DFT results

[GGA-PBEsol] A15 V3Au, on the lattice of V3Ga: net magnetic moment = 0.00 μB per atom
[HSEsol] Sc2ZrTiCu8 in #139: net magnetic moment = 0.09 μB per atom
[PBE0] MgVI4 in #166, +1.2% uniaxial strain along [11-20]: net magnetic moment = 0.50 μB per atom
[GGA-PBEsol] CrPdNi4 in #216 (remark: not the ground state): net magnetic moment = 0.26 μB per atom
[HSEsol] Co2AgAl2 in #12: net magnetic moment = 0.73 μB per atom
[PBEsol+SOC] EuAgTeF in #129, on the lattice of EuAgSeF: net magnetic moment = 1.74 μB per atom
[BEEF-vdW] VCrRu2 in #123: net magnetic moment = 0.67 μB per atom
[HSE06+D3(BJ)] CoRh3O8 in #166: net magnetic moment = 0.33 μB per atom
[GGA-PBEsol] Mn2Fe3 in Fmmm: net magnetic moment = 1.58 μB per atom
[mBEEF] La2CrCoO6 in R-3: net magnetic moment = 0.65 μB per atom
[WC] Cs2KCuF6 in #225, -0.8% biaxial strain in the (111) plane: net magnetic moment = 0.20 μB per atom
[TASK] Y3Fe2Hg in #123 (remark: not the ground state): net magnetic moment = 0.64 μB per atom
[vdW-DF-cx] CrAu2Pd in P4/mmm: net magnetic moment = 1.04 μB per atom
[vdW-DF] HfMnAu4 in #123: net magnetic moment = 0.67 μB per atom
[DFT-LDA] Ca2Co3Au in R-3m: net magnetic moment = 0.52 μB per atom
[HSE06 hybrid DFT] L10 CoPt, -1.2% uniaxial strain along [110]: net magnetic moment = 1.27 μB per atom [lab value: unstrained CoPt (P4/mmm): net moment = 1.2 μB/atom]